Calculated properties

Formula & Symmetry & Case & Functional & Remark & Volume per atom [Å3/atom] & lab value \\
\hline
Cs2Ca2H2Cl3F & C2/m, #12 & - & r2SCAN+SOC & - & 25.7 & - \\
Ta5Mo & Cmmm, #65 & - & EAM (force field) & - & 17.6 & - \\
Bi6O8Se & R-3, #148 & - & DFT (PBEsol) & - & 18.2 & - \\
TaSn3S2Se6 & P3m1, #156 & - & r2SCAN+rVV10 & - & 24.6 & - \\
MoNi3 & Pmmn & +1.6% biaxial strain in the (001) plane & HSE06 hybrid DFT & - & 11.6 & unstrained MoNi3 (Pmmn): volume 11.90 Å³/atom (diffraction) \\
ScAl2Ga2N5 & I-4m2, #119 & (001)-plane biaxial strain: +0.5% & MACE-MPA-0+D3(BJ) (machine-learned potential) & - & 11.6 & - \\
TaIrGe & F-43m, #216 & - & PET-MAD-S 1.6 (machine-learned potential) & - & 18.0 & - \\
CaIrGaSn & Cmc21 & at 1.5 GPa & SevenNet-0 (machine-learned potential) & - & 20.6 & - \\
B2 RuGa & Pm-3m & -0.75% biaxial strain in the (001) plane & DFT (PBEsol) & - & 13.3 & unstrained RuGa (Pm-3m): volume 13.64 Å³/atom (diffraction) \\
L1₂-ordered Pt3Ag & - & - & EAM (force field) & - & 15.1 & volume 14.83 Å³/atom (diffraction) \\
CaSbNO2 & I4/mcm & - & LAK & - & 12.3 & - \\
TiNb2MoS8 & Imm2, #44 & - & r2SCAN+D3(BJ) & - & 19.0 & - \\
Co2BiSbO6 & R-3, #148 & without spin polarization & BEEF-vdW & - & 13.8 & - \\
HoSCl & Pmmn, #59 & - & rev-vdW-DF2 & - & 26.2 & - \\
V3TaS2Se4Te2 & P3m1, #156 & - & rev-vdW-DF2 & - & 21.1 & - \\
CH3SiNO & Pnma, #62 & (001)-plane biaxial strain: +1% & rVV10 & - & 12.3 & - \\
HgSiSe & P3m1, #156 & at a pressure of 1 GPa & r2SCAN meta-GGA & - & 22.7 & - \\
MgHg2Be2Te5 & I-4m2, #119 & - & DFT (PBEsol) & - & 28.9 & - \\
Na5CuN2 & I4/mmm, #139 & at a pressure of 6 GPa & DFT (PBEsol) & - & 19.8 & - \\
C2H6N10S2 & P-1, #2 & (001)-plane biaxial strain: -0.5% & HSE06+D3 & - & 10.6 & - \\
Ti2MnPt2CuIn2 & P-4m2, #115 & - & r2SCAN meta-GGA & doubtful & 16.2 & - \\
Mn5SeTe4 & I-4m2, #119 & AFM, alternating (100) planes & DFT (PBEsol) & - & 27.5 & - \\
MgCdZnSe3 & P63mc, #186 & at a pressure of 6 GPa & HSE06 hybrid DFT & - & 23.8 & - \\
MgV5O12 & C2, #5 & under uniaxial strain of +2% in the [100] direction & r2SCAN meta-GGA & - & 13.4 & - \\